Computed values

We ran r²SCAN on In1 Mg1 Rh4 Zn2 (P4/mmm) and found that its cell parameter a is 4.338 Å and its cell parameter along the c axis is 6.132 Å.

When substitutional In on the P site (InP) in wurtzite-derived Mg₂PN₃ (sublattice concentration 1/8) is calculated with r²SCAN, the cell parameter a is 9.825 Å, the b is 5.693 Å, the cell parameter along the c axis is 4.800 Å, the average nearest-neighbor distance at the 4-coordinate dopant site is 2.069 Å and the relative change in mean atomic volume is 3.749 %.

When Sn substituting for In in AgInS2 (R3m) (14.3% Sn) is calculated with PBEsol, the cell parameter a is 3.818 Å, the cell parameter along the c axis is 20.37 Å, the average nearest-neighbor distance at the 7-coordinate dopant site is 2.738 Å and the relative change in mean atomic volume is 0.328 %.

We ran r²SCAN on purple plague (AuAl₂) (Fm3̄m) and found that its cell parameter a is 6.005 Å. Experimentally, it has a = 5.999 Å (XRD).

We ran r²SCAN on I12 Ni1 Sc7 (R3̄) and found that its cell parameter a is 15.05 Å and its cell parameter along the c axis is 10.21 Å.

We ran PBEsol on a (110) film of SrLa4Ag5 (about 8 Å thick) and found that its cell parameter a is 5.344 Å, its b is 18.82 Å, its average nearest-neighbor distance ⟨dNN⟩ is 3.144 Å and its thickness excluding van der Waals radii is 5.553 Å.

When Al1 Nb1 Ni2 (P6₃/mmc) is calculated with r²SCAN, the cell parameter a is 4.018 Å and the cell parameter along the c axis is 7.670 Å.

We ran r²SCAN on ordered Mg₀.₂₅Cd₀.₇₅Te (Pmm2) and found that its cell parameter a is 4.624 Å, its b is 9.239 Å and its cell parameter along the c axis is 6.529 Å.